First-principles data

rSCAN run on TlPbTeBr (R3m) finished: hole effective mass (harmonic mean over directions) = 0.407 m₀
r²SCAN+rVV10 run on V3Te2 (#139) finished: formation energy = -0.25 eV/atom
LDA run on TiRhCuAl (F-43m) finished: N(E) within ~0.2 eV of EF = 0.819 states/eV per atom, mean magnitude of the group velocity on the Fermi surface = 2.792 10⁵ m/s
rVV10 run on NaSnGaF6 (P3) finished: Hill shear modulus = 17.33 GPa, Young's modulus (Voigt–Reuss–Hill average) = 43.10 GPa, elastic stiffness coefficient c11 = 71.53 GPa, elastic stiffness coefficient c12 = 29.33 GPa, elastic stiffness coefficient c13 = 9.44 GPa
r²SCAN+SOC run on Nb4Ge3Sn (#6) finished: N(E) within ~0.2 eV of EF = 0.613 states/eV per atom
LDA run on VZn2Al (P4/mmm), on the lattice of NbZn2Al finished: calculated bandgap energy = 0.00 eV
PBEsol run on Ga2AlSb2As (Imm2) finished: softest optical mode frequency at q = 0 (negative if unstable) = 53.04 cm^-1, average κL at 300 K = 22.70 W m-1 K-1, average lattice thermal conductivity of the isotopically pure crystal at 300 K = 23.06 W m-1 K-1
PBEsol+DMFT run on GaRu3 (#139) finished: largest paramagnetic-state d-shell local moment at long times = 0.195 Bohr magnetons, instantaneous d-shell moment (maximum over sites) = 1.577 Bohr magnetons, quasiparticle mass enhancement = 1.254
OFR2 run on Nb3TaAsP3 (#25) finished: formation energy = -0.95 eV/atom
PBEsol run on CuZn2As (#225) (remark: without LO-TO splitting) finished: maximum zone-center phonon frequency (no LO-TO splitting) = 127 cm^-1
LDA (VWN) run on ZnAuNd2Si2 (#187), P = 6 GPa finished: total magnetic moment per atom = 1.17 Bohr magnetons per atom
DD-RSH-CAM run on ZnMgO2 (#187) finished: calculated minimum direct band gap = 5.439 eV [experiment: ZnMgO2 (alloy, P63mc): band gap = 4.5 eV (film)]
r²SCAN+rVV10 run on MoO2I2 (#15), P = 2 GPa finished: volume per atom = 23.4 A^3/atom
HSE06 run on NbTaLu2O8 (#82) finished: calculated bandgap energy = 5.44 eV
PBEsol run on TaZrCrRu (P4mm) finished: bulk modulus K = 208 GPa
HISS run on Al7P2As5 (#160), fixed Ga7P2As5 cell finished: calculated minimum direct band gap = 3.372 eV
r²SCAN+D3(BJ) run on MoInO4F (#12) (remark: doubtful: it includes the strain energy of another functional's geometry) finished: formation energy = -2.18 eV/atom
LDA run on RbKLi2Se2 (P4mm), -3% biaxial strain in the (110) plane (remark: without LO-TO splitting) finished: maximum zone-center phonon frequency (no LO-TO splitting) = 386 cm^-1
r²SCAN-L run on MoPt3Se2Te6 (#156) (remark: doubtful: it includes the strain energy of another functional's geometry) finished: formation energy = -0.09 eV/atom
LDA run on AuNb2C (#194) finished: formation energy = -0.48 eV/atom
PBEsol run on Ca2Cl3F (#31) finished: shear sound speed (polycrystalline) = 2.575 km/s, Debye temperature from elastic constants = 310.1 K
PBEsol run on NbKS2 (#187) finished: bulk modulus K = 78 GPa
PBEsol+D3(BJ) run on PbSnIn2 (#22) finished: N(E) within ~0.4 eV of EF = 0.493 states/eV per atom
HSE06+D3(BJ) run on Sb4Se4TeS (P2/m), -1% biaxial strain in the (001) plane finished: volume per atom = 25.5 A^3/atom